Calculated properties

MgBeHg6S8 in F-43m; DFT-HSE06 (remark: doubtful: two programs disagree under PBEsol); formation enthalpy -0.46 eV atom⁻¹
HfRhPtIn in I-4m2, #119, (100)-oriented surface, 4.2 Å slab; DFT-HSE06; WF 4.11 eV
V2RhPt in Cmmm, #65, neutral antisite vanadium on the platinum sublattice, 32-atom supercell; DFT-r2SCAN; density of states within about 0.4 eV of the Fermi energy 0.926 states/eV per atom
NbCuAl in I4mm; DFT-PBEsol; formation enthalpy -0.23 eV atom⁻¹
CBiO3 in R-3m, sheet, 1 layer; rVV10; E_vac − E_CBM 3.30 eV
Ta4SnC2As in P-6m2, #187; PET-MAD-S 1.6 (machine-learned potential) (remark: without LO-TO splitting); highest optical phonon frequency at Γ 561 cm^-1
RuCoPbO6 in P312, #149; HSEsol; computed bandgap 0.00 eV
Ta2Zn3Al3 in Pmmm, #47, point defect Ga_Zn (next to 4 Al, 4 Ta and 4 Zn), site fraction 1/12; r2SCAN+D3(BJ); density of states within about 0.4 eV of the Fermi energy 0.316 states/eV per atom
Zn2Y3InGe2N8 in C2, #5; DFT-r2SCAN; median energy of optical transitions 6.088 eV; mixing enthalpy with respect to I-42m ZnY2GeN4 and I-42m ZnIn2GeN4 -3.23 meV/atom
SiO2 in C2/m; r2SCAN+D4 (remark: doubtful: it includes the strain energy of another functional's geometry); formation enthalpy -3.01 eV atom⁻¹ [measured: SiO2 (alpha quartz, P3121): formation enthalpy = -910.94 kJ/mol, or -3.1471 eV/atom]
CdGa2O4 (cadmium gallate) in Ama2, #40, point defect Cl_O (site 1 of 3), site fraction 1/24; TASK; computed largest Eg near the Fermi energy 2.725 eV; computed energy separation between the highest filled and lowest empty states 0.000 eV [measured: undoped CdGa2O4 (Fd-3m): band gap = 3.5 eV (powder, diffuse reflectance)]
Sb6STe8 in Cm, #8, point defect Te_Sb[0] (site 2 of 4), 30 atoms per supercell, pure elements as reference; PET-OMAD-S+D3(BJ) (machine-learned potential); formation energy E_f 0.50 eV
Ru12AlGa2 in I4/m, #87; DFT (LDA); density of states within about 0.4 eV of the Fermi energy 1.186 states/eV per atom
VMo4Ir5 in P4/mmm, #123, (101)-oriented surface, 10.8 Å slab; DFT-r2SCAN; specific surface energy 3.15 J/m^2
Fe7InN2 in Fm-3m, O substituting for N, 1 in 8; DFT-r2SCAN; density of states within about 0.4 eV of the Fermi energy 0.693 states/eV per atom; spin polarization around the Fermi energy -73.72 %; net spin magnetisation per cell 69.06 μB; maximum atom-resolved spin moment 3.163 μB
ZnHfN2 in P3m1, (11-20) surface, 4.8 Å film; HSE12; computed direct band gap 3.255 eV
hcp yttrium in P6_3/mmc, #194, point defect Zr_Y, site fraction 1/36; PET-OMAD-S (machine-learned potential); substitution energy 0.31 eV
HfWSi, (100)-cut slab, approx. thickness 10 Å, Ta instead of the outermost Hf; MGGAC; density of states within about 0.2 eV of the Fermi energy 0.601 states/eV per atom
ZrNi2Si in P63/mmc, (10-10) surface, 3.4 Å film; r2SCAN+rVV10; WF 3.58 eV
Ti5In2Sb in I4/mmm, #139, (100)-oriented surface, 6.2 Å slab; DFT-r2SCAN; density of states within about 0.2 eV of the Fermi energy 1.157 states/eV per atom
InAl2PAs2 in P3m1, #156, point defect As_In[0] (next to 3 As and 1 P), 48 atoms per supercell, pure elements as reference; rev-vdW-DF2 (remark: doubtful: it includes the strain energy of another functional's geometry); formation energy E_f 1.24 eV
MgRh4Ge6 in I-42m, #121, (001)-oriented surface, 13.6 Å slab; DFT-r2SCAN; average distance from each atom to its closest neighbor 2.455 Å; extent of the slab's atomic coordinates along the surface normal 12.89 Å; min. internuclear distance 2.347 Å
Ba2Au5Ge3 in P-4m2, #115; HSE12s; density of states within about 0.4 eV of the Fermi energy 0.292 states/eV per atom
A-type yttria, point defect As_O (4-fold site), doped with 11.1% arsenic; WC; net spin magnetisation per cell 0.999 μB; maximum atom-resolved spin moment 0.208 μB
Mg4NbRh5 in P4/mmm, #123, (101)-oriented surface, 12.2 Å slab; DFT-PBEsol; WF 3.85 eV
Ga2Al3As4Sb in Imm2, #44; DFT-HSE06; a 4.090 Å; lattice parameter b 4.090 Å; c 28.83 Å; mass density 4.420 g/cm3; average distance from each atom to its closest neighbor 2.488 Å; min. internuclear distance 2.473 Å
InAl7P2As6 in Pm, #6; SG4; computed largest Eg near the Fermi energy 1.220 eV; computed energy separation between the highest filled and lowest empty states 1.220 eV
HfTi2Mo9 in Immm, #71; DFT-PBEsol; bulk modulus B0 229 GPa
SrAgTaS4 in P2_1/m, #11; DFT-HSE06 (remark: doubtful: it relaxed to a cell whose proportions differ from the given one's by over 8%); computed bandgap 3.15 eV
AgCu in P4mm, #99, point defect Au_Ag (site 2 of 5), site fraction 1/20; r2SCAN+SOC (remark: doubtful: it includes the strain energy of another functional's geometry); substitution energy -0.35 eV
Na3LiO4 in Amm2, #38; DFT-HSE06; computed bandgap 4.23 eV
Sc4IrCu2In in R-3m, (11-20) surface, 4.6 Å film; DFT-r2SCAN; average distance from each atom to its closest neighbor 2.666 Å; extent of the slab's atomic coordinates along the surface normal 2.787 Å; min. internuclear distance 2.589 Å